{"formula": "GaCrCo₂O₆", "sg": "No. 146", "xc": "DFT-PBEsol", "density [g/cm³]": 6.217, "mean distance to the nearest neighbour [Å]": 1.905, "lattice constant a [Å]": 4.857, "lattice constant c [Å]": 13.16, "mean distance from the Co site to its 6 nearest neighbours [Å]": 1.926}
{"formula": "Ba3ZrHf2O9", "sg": "P4/mmm", "case": "at 3 GPa", "xc": "DFT-r2SCAN", "density [g/cm³]": 7.752, "mean distance to the nearest neighbour [Å]": 2.244, "mean distance from the Hf site to its 6 nearest neighbours [Å]": 2.073}
{"formula": "C₂N₂S₃", "sg": "No. 62", "xc": "r2SCAN+D3(BJ)", "density [g/cm³]": 1.869, "mean distance to the nearest neighbour [Å]": 1.440, "lattice constant a [Å]": 9.958, "lattice constant b [Å]": 12.71, "lattice constant c [Å]": 4.161, "mean distance from the S site to its first shell of neighbours [Å]": 1.877, "expt.": "a = 10.06, b = 12.715, c = 4.24 Å (diffraction, on the paper's own axes)"}
{"formula": "BiIn₄As₂", "sg": "No. 1", "xc": "DFT-PBEsol", "density [g/cm³]": 6.964, "mean distance to the nearest neighbour [Å]": 2.714, "lattice constant a [Å]": 6.689, "lattice constant b [Å]": 7.133, "lattice constant c [Å]": 8.681, "mean distance from the In site to its first shell of neighbours [Å]": 2.886}
{"formula": "Na2SrBe2F8", "sg": "R-3m", "xc": "DFT-HSE06", "density [g/cm³]": 3.307, "mean distance to the nearest neighbour [Å]": 1.741, "lattice constant a [Å]": 5.298, "lattice constant c [Å]": 18.82, "mean distance from the Na site to its 10 nearest neighbours [Å]": 2.606}
{"formula": "Ir₄WTi₅", "sg": "No. 123", "xc": "DFT-PBEsol", "density [g/cm³]": 13.38, "mean distance to the nearest neighbour [Å]": 2.662, "lattice constant a [Å]": 3.134, "lattice constant c [Å]": 15.06, "mean distance from the Ir site to its 8 nearest neighbours [Å]": 2.680}
{"formula": "GaAg₂BSe₄", "sg": "No. 39", "xc": "DFT-PBEsol", "density [g/cm³]": 5.869, "mean distance to the nearest neighbour [Å]": 2.229, "lattice constant a [Å]": 8.155, "lattice constant b [Å]": 8.051, "lattice constant c [Å]": 10.55}
{"formula": "C₈H₈As₂Se₂", "sg": "No. 15", "case": "external pressure of 3 GPa", "xc": "rVV10", "density [g/cm³]": 2.865, "mean distance to the nearest neighbour [Å]": 1.277, "mean distance from the As site to its first shell of neighbours [Å]": 1.843}
{"formula": "zinc blende TaC", "xc": "DFT-r2SCAN", "density [g/cm³]": 11.46, "mean distance to the nearest neighbour [Å]": 2.086, "lattice constant a [Å]": 4.818, "mean distance from the C site to its 4 nearest neighbours [Å]": 2.086, "expt.": "TaC (fcc, Fm-3m): density = 14.5 g/cm³"}
{"formula": "Cd₂PCl", "sg": "No. 160", "xc": "DFT-r2SCAN", "density [g/cm³]": 4.314, "mean distance to the nearest neighbour [Å]": 2.537, "lattice constant a [Å]": 4.321, "lattice constant c [Å]": 20.80, "mean distance from the P site to its 4 nearest neighbours [Å]": 2.489}
{"formula": "GePtS₃Se", "sg": "No. 6", "xc": "r2SCAN+rVV10", "density [g/cm³]": 6.077, "mean distance to the nearest neighbour [Å]": 2.392, "lattice constant a [Å]": 5.654, "lattice constant b [Å]": 3.523, "lattice constant c [Å]": 6.076, "β of the conventional cell [°]": 91.00}
{"formula": "ordered HfZrCSe₀.₅S₀.₅", "sg": "No. 187", "case": "37% unlike-species pairs, P-6m2 ordering", "xc": "DFT-r2SCAN", "density [g/cm³]": 8.936, "mean distance to the nearest neighbour [Å]": 2.410, "lattice constant a [Å]": 3.428, "lattice constant c [Å]": 24.63}
{"formula": "C₂₀H₁₀Br₈O₄", "sg": "No. 2", "xc": "rVV10", "density [g/cm³]": 2.693, "mean distance to the nearest neighbour [Å]": 1.348, "lattice constant a [Å]": 5.597, "lattice constant b [Å]": 6.019, "lattice constant c [Å]": 18.07, "mean distance from the Br site to its first shell of neighbours [Å]": 1.914}
{"formula": "Sc₂CaSiO₆", "sg": "No. 9", "xc": "DFT-HSE06", "density [g/cm³]": 3.347, "mean distance to the nearest neighbour [Å]": 1.861, "lattice constant a [Å]": 10.77, "lattice constant b [Å]": 8.971, "lattice constant c [Å]": 5.497, "β of the conventional cell [°]": 108.3}
{"formula": "Y2FeCoGe4", "sg": "C2", "case": "C2 order", "xc": "DFT-r2SCAN", "density [g/cm³]": 6.857, "mean distance to the nearest neighbour [Å]": 2.479, "lattice constant a [Å]": 9.238, "lattice constant b [Å]": 16.47, "lattice constant c [Å]": 5.868, "β of the conventional cell [°]": 108.4}
{"formula": "V4Mn4Co", "sg": "I4/mmm", "xc": "DFT-r2SCAN", "remark": "doubtful", "density [g/cm³]": 6.842, "mean distance to the nearest neighbour [Å]": 2.517, "lattice constant a [Å]": 8.751, "lattice constant c [Å]": 3.058, "mean distance from the Mn site to its 12 nearest neighbours [Å]": 2.674}
{"formula": "Ni₃Sr₄Sb", "sg": "No. 25", "xc": "DFT-r2SCAN", "density [g/cm³]": 4.811, "mean distance to the nearest neighbour [Å]": 2.768, "lattice constant a [Å]": 4.396, "lattice constant b [Å]": 4.655, "lattice constant c [Å]": 10.94, "mean distance from the Sb site to its 2 nearest neighbours [Å]": 2.516}
{"formula": "Au₃Cu₃Ag", "sg": "No. 107", "xc": "DFT-r2SCAN", "density [g/cm³]": 14.14, "mean distance to the nearest neighbour [Å]": 2.648, "lattice constant a [Å]": 2.883, "lattice constant c [Å]": 25.14, "mean distance from the Au site to its first shell of neighbours [Å]": 2.924}
{"formula": "NbCrO₃", "sg": "No. 148", "xc": "DFT-PBEsol", "density [g/cm³]": 6.173, "mean distance to the nearest neighbour [Å]": 1.977, "lattice constant a [Å]": 4.979, "lattice constant c [Å]": 14.50, "mean distance from the Cr site to its 3 nearest neighbours [Å]": 1.953}
{"formula": "B2Sb3N4P", "sg": "I-4m2", "xc": "DFT-r2SCAN", "density [g/cm³]": 5.729, "mean distance to the nearest neighbour [Å]": 1.932, "lattice constant a [Å]": 3.080, "lattice constant c [Å]": 28.96, "mean distance from the Sb site to its 4 nearest neighbours [Å]": 2.358}
{"formula": "CdNi₇", "sg": "No. 225", "xc": "DFT-PBEsol", "density [g/cm³]": 9.542, "mean distance to the nearest neighbour [Å]": 2.525, "lattice constant a [Å]": 7.142, "mean distance from the Cd site to its 12 nearest neighbours [Å]": 2.525}
{"formula": "Al₃Ag₃Ti₂", "sg": "No. 47", "xc": "DFT-r2SCAN", "density [g/cm³]": 6.351, "mean distance to the nearest neighbour [Å]": 2.782, "lattice constant a [Å]": 4.093, "lattice constant b [Å]": 4.176, "lattice constant c [Å]": 7.653, "mean distance from the Ag site to its 12 nearest neighbours [Å]": 2.861}
{"formula": "AgHfLaN", "sg": "No. 63", "xc": "DFT-r2SCAN", "density [g/cm³]": 9.498, "mean distance to the nearest neighbour [Å]": 2.488, "lattice constant a [Å]": 3.469, "lattice constant c [Å]": 4.477}
{"formula": "Ga₂In₃N₄As", "sg": "No. 119", "xc": "DFT-r2SCAN", "density [g/cm³]": 6.463, "mean distance to the nearest neighbour [Å]": 2.117, "lattice constant a [Å]": 3.528, "lattice constant c [Å]": 25.38, "mean distance from the N site to its 4 nearest neighbours [Å]": 2.095}